First-principles data

r²SCAN run on BaSrAgCuO4 [Pmmm], strained +2.4% in shear between [100] and [001] finished: theoretical band gap = 0.0 eV
AM05 run on ordered MnCoPdGa0.5Al0.5 [P-4m2] finished: net magnetization = 1.2 μB/atom
GGA-PBEsol run on UGeS [I4/mmm] finished: electronic density of states near the Fermi level (within about 0.2 eV) = 1.439 states/eV per atom, spin polarization near the Fermi level = 67.16 %, highest spin moment of any atom = 1.616 μ_B, polycrystalline shear modulus in the Voigt-Reuss-Hill approximation = 76.71 GPa, Hill-averaged Young's modulus = 187.2 GPa, elastic modulus C11 = 209.3 GPa [expt.: UGeS (P4/nmm): ordered moment = 1.26 μB (for U, 4 K, neutron powder diffraction)]
r²SCAN run on TbYIn2Al4 [P4/mmm] finished: ΔHf = -0.5 eV/atom
r²SCAN run on BeCd5Te6 [P3m1], biaxially strained by +2.4% in the (11-20) plane finished: V/N = 34 Å³/atom
LDA (VWN) run on SbGaN2 [P-3m1] finished: electronic density of states near the Fermi level (within about 0.4 eV) = 0.175 states/eV per atom
r²SCAN run on D019 WIr3 [P63/mmc] finished: V/N = 15 Å³/atom [expt.: volume = 14.35 Å³/atom (diffraction)]
GGA-PBEsol run on Mn2Cr3GaS8 [R-3m] (remark: not the ground state) finished: compression modulus = 92 GPa
N12 run on AgRu7 [Fm-3m], constrained to the AgAl7 lattice finished: electronic density of states near the Fermi level (within about 0.2 eV) = 1.712 states/eV per atom
r²SCAN run on ZnTiPt6 [P4/mmm] finished: ΔHf = -0.7 eV/atom
MACE-MPA-0 (machine-learned potential) run on SrCoHgGa2 [P4/mmm] finished: polycrystalline shear modulus in the Voigt-Reuss-Hill approximation = 31.78 GPa, Hill-averaged Young's modulus = 82.01 GPa, elastic modulus C11 = 163.7 GPa, elastic modulus C12 = 21.41 GPa, elastic modulus C13 = 14.96 GPa, elastic modulus C33 = 157.5 GPa
HSE06 run on Au3AgIn3Bi2 [C2221] finished: electronic density of states near the Fermi level (within about 0.4 eV) = 0.316 states/eV per atom
GGA-PBEsol run on Ga2TeSe2 [P1] finished: mh* (harmonic average over directions) = 0.264 m_e
MS-PBEl run on LuSbO4 [I41/amd] finished: ΔHf = -2.1 eV/atom
SevenNet-0 (machine-learned potential) run on CdIn2SiO6 [R3], R3 chemical order, 62% hetero-pairs finished: V/N = 12 Å³/atom
MS1 run on Ti3NbAl2N2 [P3m1] finished: electronic density of states near the Fermi level (within about 0.2 eV) = 0.438 states/eV per atom
PET-MAD-S 1.6 (machine-learned potential) run on Cd6ZnS3Te4 [R3m] finished: elastic modulus C44 = 11.16 GPa, Poisson's ratio (Voigt–Reuss–Hill average) = 0.357, polycrystalline longitudinal elastic wave velocity vl = 3.491 km s⁻¹, isotropic aggregate VS = 1.647 km s⁻¹, elastic Debye temperature θD = 178.0 K
r2SCAN+D3(BJ) run on HfTa2Pt2S10 [C2/m], P = 4.5 GPa finished: theoretical band gap = 0.0 eV
optPBE-vdW run on Ca3In3Sn2VO14 [P321] (remark: doubtful) finished: imaginary part of the refractive index at 589 nm = 0.485
HSE06 run on ordered Cs0.5Rb1.5IrSb2 [Amm2] finished: theoretical minimum direct band gap = 0.728 eV
HSE06+D3 run on C6H4N2O4 [P21/c], P = 1.5 GPa finished: me* = 2.20 m_e
HSE06 run on ordered Mo0.5W0.5Ir3Ge4 [R3] finished: theoretical band gap = 0.0 eV
LDA run on Ti5Al [P-62m] finished: electronic density of states near the Fermi level (within about 0.2 eV) = 0.928 states/eV per atom
GGA-PBEsol run on ScFeSb [P63mc] finished: electronic density of states near the Fermi level (within about 0.2 eV) = 0.903 states/eV per atom, spin polarization near the Fermi level = -45.25 %, highest spin moment of any atom = 1.511 μ_B, MCA energy (positive for easy-axis anisotropy) = 0.108 meV atom⁻¹, magnetocrystalline anisotropy energy density (positive for an easy axis) = 0.980 MJ/m³, element-resolved orbital moment for the most magnetic element = 0.075 μ_B
r²SCAN run on Sr4CuAg3Zn2 [Cm], biaxially strained by -1% in the (001) plane (remark: doubtful) finished: electronic density of states near the Fermi level (within about 0.2 eV) = 0.458 states/eV per atom
GGA-PBEsol run on Ba2CaTe3 [P-3m1] (remark: without LO-TO splitting) finished: highest Γ-point phonon frequency = 186 cm⁻¹
LDA run on Cs2InI5 [P4/mmm] finished: polycrystalline shear modulus in the Voigt-Reuss-Hill approximation = 4.06 GPa, Hill-averaged Young's modulus = 11.06 GPa, elastic modulus C11 = 29.08 GPa, elastic modulus C12 = 3.20 GPa, elastic modulus C13 = 5.00 GPa
GGA-PBEsol run on beta-uranium disilicide, biaxially strained by +1% in the (10-10) plane finished: V/N = 18 Å³/atom [expt.: unstrained USi2 (P6/mmm): volume = 20.08 Å³/atom (diffraction)]
PBEsol+D3(BJ) run on C10H4N4S4 [P21/c], at 2 GPa finished: theoretical band gap = 1.6 eV [expt.: C10H4N4S4 (P21/c) at ambient pressure: optical gap = 2.61 eV (powder, diffuse reflectance)]
r²SCAN run on HfVAl2N2 [Amm2] finished: V/N = 12 Å³/atom
GGA-PBEsol run on Si2GeC3 [Cm], biaxially strained by +1.6% in the (100) plane finished: V/N = 11 Å³/atom
TM run on Zr4Cu4Si3Ge [Pm], on the lattice of Zr4Ir4Si3Ge finished: electronic density of states near the Fermi level (within about 0.4 eV) = 0.464 states/eV per atom